Computed values

Ca₈In₂O₁₁ (P-1, #2) / DFT-r2SCAN / volume 13.9 Å³ per atom
InPO₄ (I4₁/amd, #141) / DFT-r2SCAN / energy above competing phases 38 meV/atom
BiInO₃ (Pnma, #62) / DFT-HSE06 / volume 13.7 Å³ per atom; vs experiment: volume 13.99 Å³/atom (diffraction)
Mg6Cd6Sn12P23I (P1) / HSEsol / calculated band gap 0.78 eV
ScNbSi (P4/nmm, #129) / DFT-r2SCAN / density 4.93 g/cm³ / energy above competing phases 0 meV/atom / cohesive energy 5.74 eV/atom / states at Fermi level 0.47 per eV per atom
HfGe2 (Cmcm) / r2SCAN with the coupling to phonons / Sommerfeld coefficient γ in r2SCAN 2.50 mJ/(mol K²)
LaMoO4Cl (Pc) / DFT-r2SCAN / formation energy -2.78 eV per atom
BSe (C2/m, #12) / r2SCAN+rVV10 / barrier to sliding 1.09 meV/Å² / barrier to sliding, at the harder gap if there are two 1.09 meV/Å²